compound & space group & case & theory & remark & top optical phonon [cm⁻¹] & measured \\
\hline
rock-salt ZnO & Fm-3m & +1% uniaxial strain along [001] & DFT-HSE06 & without LO-TO splitting & 249 & ZnO (P63mc): highest zone-centre phonon = 552 cm⁻¹ (the silent B1 mode, at 10 K, by inelastic neutron scattering, on a single crystal) \\